Computed values

Task: estimate the PBEsol result for HfMoNi (space group Imma) (-1.5% (001) biaxial strain).
Answer: volume 15.3 Å³/atom

Q: What does non-SCC DFTB (tight binding) give for 8H-carborundum (relaxed from P63mc polymorph 1)?
A: The volume is 10.5 Å³/atom.
Experimentally, SiC (P63mc) has a volume of 10.34 Å³/atom (8-layer polytype, diffraction).

Task: estimate the PBEsol result for TiWO$_{4}$ (space group I$\bar{4}$m2) (-0.75% (001) biaxial strain).
Answer: volume 10.7 Å³/atom

Q: What does PET-MAD-S 1.6 (machine-learned potential) give for dialuminium titanium pentaoxide (space group Cmc2$_{1}$)?
A: The volume is 10.2 Å³/atom.

Q: What does GFN1-xTB (tight binding) give for Sn3GeSi6 (space group R3m)?
A: The volume is 24.8 Å³/atom.

Q: What does PET-OMAD-S (machine-learned potential) give for Hf$_{4}$ZrN$_{5}$ (space group Immm) (+1% (001) biaxial strain)?
A: The volume is 11.6 Å³/atom.

Q: What does PBE give for Pb$_{8}$Cd$_{2}$S$_{5}$Te$_{5}$ (space group Cm)?
A: The volume is 31.2 Å³/atom.

Task: estimate the SCAN result for CaF2-type cobalt disilicide.
Answer: volume 12.5 Å³/atom
When it is measured, the volume is 12.87 Å³/atom (diffraction).